Calculated properties

compound  symmetry  case  measured  functional  result
HNZr  F$\bar{4}$3m, No. 216  neutral H vacancy, 48 atoms per supercell  -  hybrid DFT (HSE06)  theoretical widest gap in the density of states around E$_F$ 2.494 eV; theoretical ε(lowest unoccupied) − ε(highest occupied) 0.000 eV
ilmenite zinc metastannate  -  Be on the Sn site, 1 out of 8  undoped ZnSnO3 (R-3): band gap 3.7 eV (powder, optical absorption)  DD-r2SCANH  theoretical widest gap in the density of states around E$_F$ 2.431 eV; theoretical ε(lowest unoccupied) − ε(highest occupied) 1.759 eV; total spin moment per cell 2 μB; maximum site-projected spin moment 0.515 μB
CdZn4Se4Te  Cm  neutral Se vacancy (site 1 of 4), 30-atom cell  -  HSE12  theoretical widest gap in the density of states around E$_F$ 0.760 eV; theoretical ε(lowest unoccupied) − ε(highest occupied) 0.760 eV; total spin moment per cell 0.000 μB; maximum site-projected spin moment 0.000 μB
AsFHfO$_4$  C2/m, No. 12  neutral As interstitial, 28 atoms per supercell  -  B3LYP  theoretical widest gap in the density of states around E$_F$ 2.176 eV; theoretical ε(lowest unoccupied) − ε(highest occupied) 2.176 eV; total spin moment per cell 1 μB; maximum site-projected spin moment 0.203 μB
C$_3$Si$_2$Ti  Cm, No. 8  -  -  GW (G₀W₀@HSE06)  theoretical widest gap in the density of states around E$_F$ 2.610 eV; theoretical ε(lowest unoccupied) − ε(highest occupied) 2.610 eV
HgTe$_3$Zn$_2$  Cc, No. 9  In on the Zn site (site 2 of 2), 1 out of 12  -  hybrid DFT (HSE06)  theoretical widest gap in the density of states around E$_F$ 1.091 eV; theoretical ε(lowest unoccupied) − ε(highest occupied) 0.000 eV
rhombohedral Al4C3  R-3m  Rh substituting for Al (4-fold site), 1 in 28  undoped Al4C3 (R-3m): band gap 2.0 eV (approximate value)  DFT (PBEsol)  theoretical widest gap in the density of states around E$_F$ 0.691 eV; theoretical ε(lowest unoccupied) − ε(highest occupied) 0.691 eV
cubic BaZrO3  Pm-3m  -  band gap 4.97 eV (powder, 295 K, diffuse reflectance)  RS-DDH  theoretical widest gap in the density of states around E$_F$ 5.274 eV; theoretical ε(lowest unoccupied) − ε(highest occupied) 5.274 eV